{"compound": "Rb₂PdTe₂", "space_group": "#71", "method": "r²SCAN+rVV10", "V/N [Å^3/atom]": 34.6}
{"compound": "LiNi₂FeO₆", "space_group": "#146", "method": "r²SCAN+U", "V/N [Å^3/atom]": 9.0}
{"compound": "Na₂BaSbH", "space_group": "#127", "method": "r²SCAN+rVV10", "V/N [Å^3/atom]": 27.0}
{"compound": "YAl₆SiP₈", "space_group": "#156", "method": "r2SCAN", "V/N [Å^3/atom]": 20.6}
{"compound": "HgZnTe2", "space_group": "R3m", "method": "r²SCAN+rVV10", "V/N [Å^3/atom]": 31.3}
{"compound": "Be(OH)F", "space_group": "#31", "method": "HSE06", "V/N [Å^3/atom]": 7.3}
{"compound": "Li₈O₃", "space_group": "#139", "method": "r2SCAN", "V/N [Å^3/atom]": 9.6}
{"compound": "Ba₂P₂TeO₉", "space_group": "#2", "method": "r2SCAN", "V/N [Å^3/atom]": 15.4}
{"compound": "NASICON-type RbTi₂(PO₄)₃", "method": "r2SCAN", "V/N [Å^3/atom]": 13.2, "lab value": "volume = 12.97 Å³/atom (295 K, diffraction)"}
{"compound": "AgFeSe₂", "space_group": "#33", "method": "r²SCAN+rVV10", "V/N [Å^3/atom]": 23.7}
{"compound": "Cs2H(SH)", "space_group": "P4mm", "method": "r²SCAN+rVV10", "V/N [Å^3/atom]": 26.9}
{"compound": "HfGeTe", "space_group": "#129", "method": "r2SCAN", "V/N [Å^3/atom]": 21.4, "lab value": "volume = 21.22 Å³/atom (diffraction)"}
{"compound": "LiAsSe₂", "space_group": "#9", "method": "HSE06", "V/N [Å^3/atom]": 22.7, "lab value": "volume = 21.74 Å³/atom (100 K, diffraction)"}
{"compound": "NaBiTe₂", "space_group": "#166", "method": "r²SCAN+rVV10", "V/N [Å^3/atom]": 32.3}
{"compound": "Ba2OTe", "space_group": "P4/nmm", "method": "r2SCAN", "V/N [Å^3/atom]": 32.3, "lab value": "volume = 31.49 Å³/atom (200 K, diffraction)"}
{"compound": "Li₃Zn", "space_group": "#115", "method": "r2SCAN", "V/N [Å^3/atom]": 17.0}